First-principles data

| compound | symmetry | system | experiment | functional | volume [Å³/atom] |
|---|---|---|---|---|---|
| Ta5TiC6 | Cmmm | +1.5% uniaxial strain along [100] | - | PET-MAD-S 1.6 (machine-learned potential) | 11.1 |
| NiCoSi4 | R-3m, rhombohedral | at 1.5 GPa | - | PET-OMat-S (machine-learned potential) | 12.8 |
| ordered Ta0.5Nb0.5Te2 | P-6m2, hexagonal | - | - | rev-vdW-DF2 | 26.9 |
| YAl4N5 | I4/mmm | - | - | AM05 | 9.9 |
| TiSi2O6 | C2 | -2% uniaxial strain along [010] | - | LAK | 14.0 |
| Sr2GaSbO6 | P4/mbm, tetragonal | - | - | PBEsol | 12.3 |
| PbGe5C2 | P3m1, trigonal | - | - | SCAN | 17.8 |
| Hf2Si3CGe4 | R3m, rhombohedral | - | - | PBEsol | 17.3 |
| WPdGe | P-62m, hexagonal | - | - | SevenNet-0 (machine-learned potential) | 15.2 |
| Sb2O3 | Pccn | +1% biaxial strain in the (010) plane | unstrained Sb2O3 (Pccn): volume = 16.50 Å³/atom (diffraction) | MACE-MPA-0 (machine-learned potential) | 19.2 |
| SnTeSeO8 | P3m1, trigonal | - | - | PBE+D3(BJ) | 15.8 |
| SbInNi2O6 | R3, rhombohedral | - | - | SevenNet-l3i5 (machine-learned potential) | 11.5 |